silica (SiO2) [Cc] by HSE06 hybrid DFT -> calculated band gap 7.5 eV; vs experiment: SiO2 (phase not stated): band gap = 9.0 eV (300 K)
Ta3O7F [Cmmm] by HSE06 hybrid DFT -> calculated band gap 3.8 eV
Sr3Pd8Zn [R3m] by r2SCAN meta-GGA -> calculated band gap 0.0 eV
C13H16N2O6 [P-1] by r²SCAN+rVV10 -> calculated band gap 3.4 eV
hcp platinum by HSE06 hybrid DFT -> calculated band gap 0.0 eV; vs experiment: Pt (phase not stated): band gap = 0 eV (a metal, no gap)
RbTl2I3 [I4/mmm] by HSE06 hybrid DFT -> calculated band gap 3.1 eV
Ba5Sc6O14 [Cmc21] by HSE06 hybrid DFT -> calculated band gap 5.1 eV
Y2O3 [P21/m] by r2SCAN meta-GGA -> calculated band gap 4.2 eV; vs experiment: Y2O3 (Ia-3): band gap = 5.7 eV
HfNbSi [Pnma] by r2SCAN meta-GGA -> calculated band gap 0.0 eV
Gd4O4Se3 [Amm2] by HSE06 hybrid DFT -> calculated band gap 2.1 eV; vs experiment: Gd4O4Se3 (C2/m): band gap = 1.46 eV (powder, diffuse reflectance)
Ba2RhAs [Amm2] by r²SCAN+rVV10 -> calculated band gap 0.0 eV
BaCa2OsO6(O2) [P-1] by HSE06 hybrid DFT -> calculated band gap 0.9 eV